DFT results

| Formula | Symmetry | System | expt. | Method | Result |
|---|---|---|---|---|---|
| BaMgSe2 | Cmc2_1, No. 36 | - | - | r²SCAN+rVV10 | largest coupling of a longitudinal thickness vibration 15.7 %; largest longitudinal piezoelectric strain coefficient 76.7 pC/N; largest longitudinal piezoelectric stress coefficient 0.83 C/m²; largest transverse coefficient e31,f of a clamped film 1.34 C/m²; largest longitudinal piezoelectric voltage coefficient 413.5 mV m/N; largest harvesting figure e31,f²/ε 16.9 GPa |
| NaF3 | R-3m, No. 166 | - | - | r2SCAN meta-GGA | density 2.19 g/cm³; energy above competing phases 39 meV/atom; cohesive energy 2.39 eV/atom |
| Rb4CaSb2 | R-3m, No. 166 | - | - | r²SCAN+rVV10 | energy of formation -0.51 eV per atom |
| sodium iodate (NaIO3) | R3c, No. 161 | - | - | r2SCAN meta-GGA | electronic permittivity 3.36; lowest optical vibration at Γ 93 cm⁻¹; highest vibration at Γ, with the longitudinal shift 816 cm⁻¹; mean frequency of the polar vibrations 175 cm⁻¹ |
| ZnGa | R-3m | - | - | r²SCAN+rVV10, from the Fermi surface | mean plasma frequency 10.71 eV |
| PbSi2O6 | C2 | - | - | r2SCAN meta-GGA | holes' distance to the next band at their edge 0.32 eV; holes' least distance to the next band, among the states near their edge 0.13 eV; distance from the electrons' edge to the other spin's 0.00 eV; distance from the holes' edge to the other spin's 0.00 eV |
| Sn3AsBr3 | R3m, No. 160 | - | - | r2SCAN meta-GGA | electronic permittivity by r2SCAN 12.79 |
| potassium aurate (KAuO2) | Cmcm, No. 63 | - | KAuO2 (Pmmm): density = 7.06 g/cm³ (X-ray powder diffraction) | HSE06 hybrid DFT | theoretical least direct gap 3.85 eV; density 5.65 g/cm³; energy above competing phases -120 meV/atom |
| trisodium hexafluoroaluminate (Na3AlF6) | P-31c, No. 163 | no spin | Na3AlF6 (P21/c): volume = 11.79 Å³/atom (295 K, diffraction) | r²SCAN+rVV10 | volume 12.6 Å³ per atom |
| ordered MgIn0.5Ga0.5 | Fm-3m, No. 225 | - | - | r2SCAN meta-GGA | volume 20.8 Å³ per atom |
| KGaSnO4 | C2/m, No. 12 | temperature: 300 | - | Boltzmann equation in PBEsol | mean lattice thermal conductivity at 300 K by the Boltzmann equation in PBEsol 4.82 W/(m K); lattice thermal conductivity in its worst direction at 300 K by the Boltzmann equation in PBEsol 1.84 W/(m K); ratio of the best direction's lattice thermal conductivity to the worst's at 300 K by the Boltzmann equation in PBEsol 3.45; mean width of the phonons, as a share of their frequency, at 300 K by the Boltzmann equation in PBEsol 2.6 %; share of the lattice thermal conductivity that is tunnelling between modes at 300 K by the Boltzmann equation in PBEsol 8 % |
| TlF | Fm-3m | - | - | the Bethe-Salpeter equation (on r²SCAN's bands) | binding energy of the lowest singlet exciton by the Bethe-Salpeter equation 0.238 eV; height of the first bright exciton above the lowest singlet 0.000 meV |
| Cs3Mn2GeCl9 | Amm2, No. 38 | transition: Néel | - | r²SCAN+rVV10 fit to orders, Monte Carlo | Néel temperature by the fit to orders 106 K |
| SrNiIn4 | Cmcm, No. 63 | - | - | r2SCAN meta-GGA | root-mean-square Fermi velocity 7.65 10⁵ m/s; ratio of the highest to the lowest plasma frequency 1.50 |
| Ir5Pt4B | R3m, No. 160 | - | - | r2SCAN meta-GGA | density 20.88 g/cm³; energy above competing phases 72 meV/atom; cohesive energy 6.48 eV/atom; states at Fermi level 0.73 per eV per atom |
| KClO3 | Pnma | - | KClO3 (P21/m): formation enthalpy = -397.7 kJ/mol (298.15 K, National Bureau of Standards evaluation of thermochemical measurements) | r2SCAN meta-GGA | energy of formation -0.81 eV per atom |